First-principles data

When P substituting for S (site 1 of 3) in a sheet of Ge2S3Se (5.56% P) is calculated with PBEsol, the geometric thickness (center to center of the outermost atoms) is 3.062 Å, the average distance from the impurity site to the 3 nearest atoms is 2.397 Å and the relative variation of the area per atom is -0.736 %.
When Bi substituting for Mo in 2H-MoTe2 (P63/mmc) (under -2% of biaxial strain in the (0001) plane, 1 in 8) is calculated with LDA (remark: doubtful: it includes the strain energy of another functional's geometry), the substitution energy is 3.52 eV.
When Ca2SnGe2 (P4/mbm) is calculated with rVV10, the DOS near EF (about ±0.4 eV) is 0.473 states/eV per atom.
We ran SevenNet-0 (machine-learned potential) on TiNiGeSi (Pmn21) (remark: without LO-TO splitting) and found that its maximum zone-center phonon frequency (no LO-TO splitting) is 342 cm-1.
We ran PBEsol on GaNbO4 (gallium niobate) (C2/m) and found that its V/N is 12.4 A^3/atom. Experimentally, GaNbO4 (C2) has a volume of 12.59 Å³/atom (diffraction).
When the (111) surface of NiSi2 (Fm-3m) (15.6 Å film) is calculated with PW91 (remark: doubtful: it includes the strain energy of another functional's geometry), the surface formation energy is 0.96 J m-2.
When ScAlO3 (scandium aluminate) (R3c) is calculated with PBE, the V/N is 10.1 A^3/atom. As measured, ScAlO3 (Pnma) has a volume of 9.30 Å³/atom (293 K, diffraction).
We ran r²SCAN+D3(BJ)-ATM on a (010)-oriented ScCu3In2O6 surface (C2/m) (9.8 Å slab) and found that its calculated VBM–CBM gap is 0.86 eV.
We ran vdW-DF-C09 on a neutral Ga vacancy (site 3 of 4) in InGa4P5 (Cm) (30-atom cell) and found that its maximum local spin moment is 0.237 μ_B.
We ran r²SCAN+D3(BJ) on VMo3S8 (Pm) and found that its DOS near EF (about ±0.4 eV) is 0.408 states/eV per atom.
When Hg substituting for Ga in InGaZnO4 (R3m) (1 in 4) is calculated with PBEsol, the substitution energy is 5.61 eV.
We ran CHGNet 0.3.0 (machine-learned potential) on the (11-20) face of MnBi (manganese bismuth) (P63/mmc) (4.1 Å slab) and found that its surface formation energy is 0.67 J m-2.
We ran TPSS on Ru7Au (C2/c) (middle pair) (remark: doubtful: it includes the strain energy of another functional's geometry) and found that its energy change ΔE on forming the pair from isolated defects is -0.160 eV.
When the (010) surface of ZrPtGe2 (Pmn21) (12.4 Å film) is calculated with PBE, the E_vac − EF is 3.73 eV.
When the (001) surface of reidite (ZrSiO4) (I41/a) (8.0 Å film) is calculated with PBE, the electron affinity is 3.32 eV.
When the (11-20) face of Al2O3 (aluminium oxide) (R3m) (6.0 Å slab) is calculated with PBEsol, the surface formation energy is 1.20 J m-2. As measured, Al2O3 (phase not stated) has a mean surface energy of 0.905 J/m² (polycrystal).
We ran PBEsol on the (110) surface of zinc-blende GaP (F-43m) (11.7 Å film) and found that its surface formation energy is 0.87 J m-2. As measured, it has a surface energy of 1.9 J/m² (zinc-blende, (110) face).
We ran PBE on bismuth on the sulfur site (Bi_S) in ZnS (zinc(II) sulfide) (P3m1) (1 of 18 replaced) (remark: doubtful: the moment doesn't fit the electron count, so bands are partly filled on this k-mesh) and found that its M_tot per cell is 0.779 μ_B and its maximum local spin moment is 0.215 μ_B.
When indium on the tin site (In_Sn) (site 1 of 4) in Sn4Ge2SeTe5 (P3m1) (1 of 12 replaced) is calculated with PBE, the calculated energy gap between occupied and unoccupied states is 0.000 eV.
When a (010)-oriented ZrCS surface (C2/m) (5.4 Å slab) is calculated with PBE, the DOS near EF (about ±0.4 eV) is 0.615 states/eV per atom.
We ran PBE+D3(BJ) on a neutral Br vacancy in GaSBr (Pmmn) (24-atom cell) and found that its average outward breathing displacement of the defect's nearest neighbours is 0.265 Å and its largest host-atom relaxation distance is 0.268 Å.
When a (100)-oriented B27 titanium monosilicide surface (9.7 Å slab) is calculated with PBEsol, the surface formation energy is 2.61 J m-2.
When a neutral zinc vacancy (V_Zn) in Zn2GaAl3O8 (R-3m) (supercell size: 28 atoms) is calculated with PBE+U, the M_tot per cell is 2 μ_B and the maximum local spin moment is 0.403 μ_B.
We ran HSE06@PBE on a (010)-oriented Ga3AlP2As2 surface (Cm) (3.9 Å slab) and found that its calculated VBM–CBM gap is 2.46 eV.